DFT results

| compound | symmetry | case | method | remark | calculated minimum direct band gap [eV] | experiment |
|---|---|---|---|---|---|---|
| Na3Sn2ClF6 | R-3c, no. 167 | - | r²SCAN | - | 3.88 | - |
| tetragonal BaWO4 | - | - | RPBE | - | 4.76 | - |
| KBaB5O9 | P2_1/c, no. 14 | on the r2SCAN structure | B3LYP | - | 7.08 | - |
| KSi2P3 | C2/c | on the r2SCAN structure | B3LYP | - | 2.34 | - |
| c-Zr3N4 | I-43d | on the r2SCAN structure | HSE | - | 1.56 | band gap 1.6 eV (cubic (c-Zr3N4)) |
| α-Zn3P2 | P4_2/nmc, no. 137 | - | HSEsol | - | 1.09 | band gap 1.5 eV (300 K, direct) |
| zircon-type YPO4 | - | - | rev-vdW-DF2 | - | 6.02 | optical gap 8.55 eV (powder, 7 K, exciton peak in VUV luminescence excitation spectrum) |
| monoclinic NiP2 | - | - | r2SCAN0 | - | 2.33 | optical gap 0.73 eV (300 K, direct) |
| CaTiSiO5 | C2/c, no. 15 | - | r2SCAN0 | - | 5.97 | - |
| alpha-CsCl | Pm-3m, no. 221 | - | optB86b-vdW | - | 5.34 | band gap 8.3 eV |
| MnPSe3 | R-3, no. 148 | - | PBE+D3 | D3 may have made this false | 0.93 | band gap 2.29 eV (295 K, optical transmission) |
| Bi2Hg3S2Cl8 | C2/m | - | HSE | - | 3.91 | band gap 3.26 eV (optical measurement) |